PdCl<sub>2</sub> (palladium dichloride) (C2/m) was studied in rev-vdW-DF2, where its cell volume per atom equals 23.5 Å³/atom. When PdCl2 (Pnnm) is measured, the volume is 23.33 Å³/atom (diffraction).
Within r2SCAN+U, MgMoO<sub>3</sub>(SeO<sub>3</sub>) (P2<sub>1</sub>3) is found to have a cell volume per atom of 15.5 Å³/atom.
Ca2Pt3O8 (C2/m) was studied in r2SCAN+U+rVV10, where its cell volume per atom equals 12.9 Å³/atom. In the lab, Ca2Pt3O8 (R-3m) shows a volume of 13.13 Å³/atom (diffraction).
Np2Mo3Si4 (P21/c) was studied in r2SCAN meta-GGA, where its cell volume per atom equals 17.0 Å³/atom.
orthorhombic UY2Te6 (Immm, No. 71) was studied in GGA-PBE, where its cell volume per atom equals 31.7 Å³/atom.
YAgSn (P-62m) was studied in GGA-PBE, where its cell volume per atom equals 23.9 Å³/atom.
Within r2SCAN meta-GGA, CaMgTe<sub>2</sub> (P-42<sub>1</sub>m) is found to have a cell volume per atom of 32.2 Å³/atom.
Mg2(BO3)F (Pna21) was studied in r2SCAN+U, where its cell volume per atom equals 9.6 Å³/atom. Measurements on Mg2(BO3)F (Pnma) find a volume of 9.69 Å³/atom (diffraction).
Sr<sub>3</sub>P<sub>4</sub>O<sub>13</sub> (tristrontium tetraphosphate) (P1) was studied in r2SCAN meta-GGA, where its cell volume per atom equals 14.2 Å³/atom. Experimentally, Sr3P4O13 (P-1) has a volume of 13.49 Å³/atom (diffraction).
Within r2SCAN meta-GGA, RaSn2 (P-3m1) is found to have a cell volume per atom of 41.5 Å³/atom.
NaAg3O2 (Ibam) was studied in r2SCAN+rVV10, where its cell volume per atom equals 15.5 Å³/atom. As measured, it has a volume of 16.00 Å³/atom (diffraction).
LiLa<sub>2</sub>DyS<sub>5</sub> (Cmc2<sub>1</sub>) was studied in GGA-PBE, where its cell volume per atom equals 22.5 Å³/atom.
MnSi2P4 (Cm) was studied in GGA-PBE, where its cell volume per atom equals 15.9 Å³/atom.
Within r2SCAN meta-GGA, ScNi<sub>2</sub>Ge (R-3m) is found to have a cell volume per atom of 13.6 Å³/atom.
Within r2SCAN meta-GGA, Na<sub>2</sub>BaRuO<sub>5</sub> (I4/mcm) is found to have a cell volume per atom of 15.6 Å³/atom.
Within r2SCAN+rVV10, Cs2KLiBr4 (P21212) is found to have a cell volume per atom of 35.5 Å³/atom.
Within r2SCAN meta-GGA, NaLuSn (Pnma) is found to have a cell volume per atom of 29.6 Å³/atom.
NaOsAsO<sub>6</sub> (P312) was studied in r2SCAN meta-GGA, where its cell volume per atom equals 12.4 Å³/atom.
Within r2SCAN+rVV10, NbSCl (R3m) is found to have a cell volume per atom of 19.4 Å³/atom.
tetragonal PdCs2I3Br3 (P4/mmm, No. 123) was studied in r2SCAN meta-GGA, where its cell volume per atom equals 38.6 Å³/atom.
AuTaS<sub>3</sub> (Cmcm) was studied in r2SCAN meta-GGA, where its cell volume per atom equals 18.6 Å³/atom.
Within r2SCAN meta-GGA, NaMn<sub>4</sub>O<sub>8</sub> (F-43m) is found to have a cell volume per atom of 10.7 Å³/atom.
Li3RuO4 (P2/c) was studied in r2SCAN+rVV10, where its cell volume per atom equals 8.8 Å³/atom. In the lab, it shows a volume of 8.96 Å³/atom (293 K, diffraction).
Eu<sub>2</sub>PI<sub>2</sub> (P-3m1) was studied in GGA-PBE, where its cell volume per atom equals 37.7 Å³/atom.
TaFeGe (Ima2) (no spin) was studied in r2SCAN meta-GGA, where its cell volume per atom equals 13.9 Å³/atom.
Li<sub>2</sub>FeC (P6/mmm) was studied in r2SCAN meta-GGA, where its cell volume per atom equals 11.9 Å³/atom.
Na2Ti2As2O (I4/mmm) was studied in r2SCAN meta-GGA, where its cell volume per atom equals 18.0 Å³/atom.
Within r2SCAN+rVV10, CaBiO2Cl (Pnma) (no spin) is found to have a cell volume per atom of 19.8 Å³/atom.
Within r2SCAN meta-GGA, ThNi (Pnma) is found to have a cell volume per atom of 21.9 Å³/atom. Experiment gives ThNi (Pnma) a volume of 21.61 Å³/atom (diffraction).
Ni<sub>2</sub>Ir<sub>3</sub>Be (P4/mmm) was studied in r2SCAN meta-GGA, where its cell volume per atom equals 11.9 Å³/atom.
LaPt2Ga (Cmcm) was studied in GGA-PBE, where its cell volume per atom equals 20.0 Å³/atom.
tetragonal TiBaN2 (P4/nmm, No. 129) was studied in HSE06 hybrid DFT, where its cell volume per atom equals 15.8 Å³/atom.